First-principles data

## CsCl-type LiAg in Pm-3m
PBE results
density of states within about 0.2 eV of the Fermi energy: 0.291 states/eV per atom
VRH shear modulus G: 13.85 GPa
VRH Young's modulus: 37.41 GPa
elastic modulus C11: 47.04 GPa
elastic modulus C12: 39.07 GPa
elastic modulus C44: 29.69 GPa

## ZrTe (zirconium telluride) in P-6m2, +2.4% [0001] uniaxial strain
WC results
remark: doubtful
density of states within about 0.2 eV of the Fermi energy: 0.150 states/eV per atom

## δ-TiN, (110) in-plane biaxial strain of +1%
PBE results
density of states within about 0.2 eV of the Fermi energy: 0.440 states/eV per atom
average v_F: 6.765 10⁵ m/s
ħω_p (directional average): 7.512 eV
(ρλ)_avg over directions: 6.160 10⁻¹⁶ Ω m²
energy relative to the unstrained structure: 3.117 meV per atom
mean in-plane normal stress in the tension-positive convention: 5.574 GPa
measured: unstrained TiN (Fm-3m): plasma energy 7 eV

## alpha-Sn in Fd-3m, +1.5% biaxial strain in the (001) plane
PBE results
density of states within about 0.2 eV of the Fermi energy: 0.106 states/eV per atom
energy relative to the unstrained structure: 2.679 meV per atom
mean in-plane normal stress in the tension-positive convention: 0.759 GPa

## OsO2 in P42/mnm, -4.5% biaxial strain in the (110) plane, other dimensions held
PBEsol results
density of states within about 0.2 eV of the Fermi energy: 0.502 states/eV per atom
ħω_p (directional average): 3.904 eV
(ρλ)_avg over directions: 11.94 10⁻¹⁶ Ω m²
energy relative to the unstrained structure: 132.5 meV per atom
mean in-plane normal stress in the tension-positive convention: -50.28 GPa

## Ag in Fm-3m
PBEsol results
density of states within about 0.2 eV of the Fermi energy: 0.263 states/eV per atom
average v_F: 14.16 10⁵ m/s
ħω_p (directional average): 9.197 eV
(ρλ)_avg over directions: 8.365 10⁻¹⁶ Ω m²
measured: plasma energy 9.12 eV (Drude model)

## Hf2TiC2N in P-3m1
r2SCAN results
density of states within about 0.2 eV of the Fermi energy: 0.166 states/eV per atom

## D022 NbPd3 in I4/mmm
revPBE results
density of states within about 0.2 eV of the Fermi energy: 0.469 states/eV per atom
average v_F: 4.578 10⁵ m/s

## rock salt ZrN, pressure: 5 GPa
LDA results
density of states within about 0.2 eV of the Fermi energy: 0.318 states/eV per atom
average v_F: 10.57 10⁵ m/s

## FeB-type TiSi in Pnma
PBEsol results
density of states within about 0.2 eV of the Fermi energy: 0.297 states/eV per atom
VRH shear modulus G: 104.9 GPa
VRH Young's modulus: 257.0 GPa
Hill-averaged Poisson ratio: 0.225
speed of sound (longitudinal, polycrystalline): 8.247 km/s
polycrystalline shear wave velocity: 4.914 km/s
measured: Young's modulus 255 GPa (polycrystal, nanoindentation at 50 mN)

## rock salt ScN, pressure: 3 GPa
PBEsol results
density of states within about 0.2 eV of the Fermi energy: 0.032 states/eV per atom
VRH shear modulus G: 172.2 GPa
VRH Young's modulus: 412.1 GPa
elastic modulus C11: 457.4 GPa
elastic modulus C12: 110.8 GPa
elastic modulus C44: 171.4 GPa

## Cd3SnSe4 (cadmium tin selenide) in P4/mmm
LAK results
density of states within about 0.2 eV of the Fermi energy: 0.103 states/eV per atom

## AlB2-type ScB2 in P6/mmm
r2SCAN results
density of states within about 0.2 eV of the Fermi energy: 0.274 states/eV per atom
average v_F: 6.391 10⁵ m/s

## rock salt ScS, pressure: 2 GPa
PBEsol results
density of states within about 0.2 eV of the Fermi energy: 0.491 states/eV per atom
average v_F: 7.699 10⁵ m/s
ħω_p (directional average): 6.904 eV
(ρλ)_avg over directions: 8.362 10⁻¹⁶ Ω m²

## Ti2AlN in P63/mmc, -2% biaxial strain in the (0001) plane
BLYP results
density of states within about 0.2 eV of the Fermi energy: 0.482 states/eV per atom
energy relative to the unstrained structure: 10.59 meV per atom
mean in-plane normal stress in the tension-positive convention: -6.492 GPa

## Sr2N (strontium nitride) in R-3m
WC results
density of states within about 0.2 eV of the Fermi energy: 0.270 states/eV per atom
average v_F: 5.512 10⁵ m/s
ħω_p (directional average): 2.697 eV
in-plane Drude plasma frequency: 3.226 eV
ω_p ∥ c: 1.007 eV
(ρλ)_avg over directions: 37.26 10⁻¹⁶ Ω m²

## Pt2Si in I4/mmm, +3.38% shear strain between [100] and [001]
r2SCAN results
density of states within about 0.2 eV of the Fermi energy: 0.237 states/eV per atom
average v_F: 11.07 10⁵ m/s
ħω_p (directional average): 7.380 eV
(ρλ)_avg over directions: 10.94 10⁻¹⁶ Ω m²
energy relative to the unstrained structure: 3.611 meV per atom
shear component of the stress tensor: 2.154 GPa

## rock salt LuN
LDA results
density of states within about 0.2 eV of the Fermi energy: 0.052 states/eV per atom

## PtAg3 in Pmmm
WC results
density of states within about 0.2 eV of the Fermi energy: 0.345 states/eV per atom
average v_F: 7.790 10⁵ m/s

## B2 RhAl in Pm-3m, fixed RhGa cell
r2SCAN+SOC results
density of states within about 0.2 eV of the Fermi energy: 0.285 states/eV per atom
average v_F: 5.564 10⁵ m/s

## L11 PtCu in R-3m, pressure: 1.5 GPa
PBEsol results
density of states within about 0.2 eV of the Fermi energy: 0.415 states/eV per atom
average v_F: 7.530 10⁵ m/s

## Ca-Li compound CaLi in Pm-3m
r2SCAN results
density of states within about 0.2 eV of the Fermi energy: 0.830 states/eV per atom
average v_F: 6.152 10⁵ m/s
VRH shear modulus G: 8.52 GPa
VRH Young's modulus: 21.83 GPa
elastic modulus C11: 24.16 GPa
elastic modulus C12: 12.85 GPa

## HfNbN (hafnium niobium nitride) in P3m1
PBEsol results
density of states within about 0.2 eV of the Fermi energy: 0.236 states/eV per atom
average v_F: 3.587 10⁵ m/s
VRH shear modulus G: 117.4 GPa
VRH Young's modulus: 300.2 GPa
elastic modulus C11: 406.1 GPa
elastic modulus C12: 143.3 GPa

## beta-LiAl, (001) in-plane biaxial strain of +2%, no out-of-plane cell relaxation
PBEsol results
density of states within about 0.2 eV of the Fermi energy: 0.184 states/eV per atom
average v_F: 5.685 10⁵ m/s
ħω_p (directional average): 3.066 eV
in-plane Drude plasma frequency: 3.200 eV
ω_p ∥ c: 2.777 eV
(ρλ)_avg over directions: 32.05 10⁻¹⁶ Ω m²